Simulation summary

With PBEsol, we obtain for monoclinic LiHF (space group C2/m) (remark: doubtful) a wavenumber of the lowest-lying optical phonon at the Brillouin zone centre (negative if imaginary) of 176.5 cm^-1.
With r2SCAN+rVV10, we obtain for cubic MnFe5 (space group F-43m) (5 GPa) a mean atomic volume of 11.8 Å³/atom.
Calculations on orthorhombic NiZnSi (space group Imma) with HSE06 yield a density of states within about 0.2 eV of the Fermi energy of 0.366 states/eV per atom.
Calculations on trigonal Te (space group P3_121) (2 GPa) with HSE06 yield a calculated E_g (direct) of 0.524 eV. Experiment gives Te (hexagonal, P3121) at ambient pressure a band gap of 0.33 eV.
Calculations on beta-InSe (+1% [11-20] uniaxial strain) with LDA yield a mean atomic volume of 28.6 Å³/atom.
With PBEsol, we obtain for monoclinic Ba4Tl3InBi4 (space group Cm) a mean atomic volume of 38.6 Å³/atom.
Calculations on Fe2GaC (space group C2/m) with r²SCAN (remark: not the ground state) yield a mean atomic volume of 10.6 Å³/atom.
Calculations on orthorhombic W2VSi6 (space group C222) with r²SCAN yield an intrinsic resistivity at 300 K of 32.0 uOhm cm.
With PET-OMat-S (machine-learned potential), we obtain for trigonal AlB7P8 (space group P3m1) a mean phonon thermal conductivity κ_ph at a temperature of 300 K of 106.1 W m-1 K-1, a basal-plane (⊥ c) lattice thermal conductivity at T = 300 K of 108.7 W m-1 K-1, a phonon thermal conductivity along the c-axis at 300 K of 100.8 W m-1 K-1 and a directionally averaged lattice thermal conductivity at 300 K without isotope scattering of 108.4 W m-1 K-1.
With r²SCAN, we obtain for tetragonal Ba2SH2 (space group I4/mmm) a mean atomic volume of 22.9 Å³/atom.
Calculations on orthorhombic ordered Al0.25In0.75O (space group Amm2) with PBEsol yield a formation energy from the elements of -1.67 eV/atom.
With SCAN, we obtain for monoclinic OsHCl6 (space group C2/m) (2 GPa) a largest single-site spin moment (m_max) of 1.828 μ_B.
With MN15-L, we obtain for monoclinic TiNbS3Se (space group Cm) a density of states within about 0.2 eV of the Fermi energy of 0.402 states/eV per atom.
Calculations on trigonal HgAlSF (space group P3m1) with PET-MAD-S 1.6+D3(BJ) (machine-learned potential) yield a formation energy from the elements of -1.61 eV/atom.
With r²SCAN, we obtain for rhombohedral Ni4Au (space group R-3m) a wavenumber of the lowest-lying optical phonon at the Brillouin zone centre (negative if imaginary) of 54.12 cm^-1.
With r²SCAN, we obtain for tetragonal AlGa2PAs2 (space group I-4m2) (+3% [100] uniaxial strain) an energy relative to the unstrained structure of 7.567 meV/atom and a uniaxial stress σ (positive in tension) of 3.607 GPa.
Calculations on rhombohedral MgCN2 (space group R-3m) ((11-20) biaxial strain, ε = +2%) with r²SCAN yield a lattice parameter c of 14.41 angstrom, a ρ_calc of 2.405 g cm⁻³, an average nearest-neighbour interatomic distance of 1.474 angstrom, a shortest Mg–neighbor distance in the first coordination shell of 2.207 angstrom, a longest center-to-vertex distance in the Mg coordination polyhedron of 2.250 angstrom and a (11-20) out-of-plane strain of -1.224 %. In experiments on unstrained MgCN2 (R-3m), a = 3.273, c = 14.128 Å (powder X-ray diffraction).
With PBEsol, we obtain for inverse Heusler Ti2CoGe (remark: without LO-TO splitting) a top zone-centre optical mode of 282 cm^-1.
With HSE06, we obtain for orthorhombic Pb4SnS3TeSe (space group Imm2) (remark: doubtful: the cell and its end members may not have kept one structure) a formation energy referenced to the Imm2 phases of Pb4SnS3Se2 and Pb4SnS3Te2 of 1.125 meV/atom.
With LDA, we obtain for PdCuZnAl (space group F-43m) a mean atomic volume of 13.0 Å³/atom.
With HSE06, we obtain for cubic Ti2WPt (space group Fm-3m) (remark: doubtful) a density of states within about 0.2 eV of the Fermi energy of 0.178 states/eV per atom.
Calculations on tetragonal La6InAgZn4 (space group I4/mmm) (+1.2% [001] uniaxial strain) with PBEsol yield a calculated E_gap of 0.00 eV.
With HSE06, we obtain for cubic FrCsAgGaCl6 (space group F-43m) a calculated E_g (direct) of 2.401 eV.
With LDA, we obtain for SrCdO2 (space group Pnma) (remark: doubtful: it includes the strain energy of another functional's geometry) a formation energy from the elements of -2.17 eV/atom.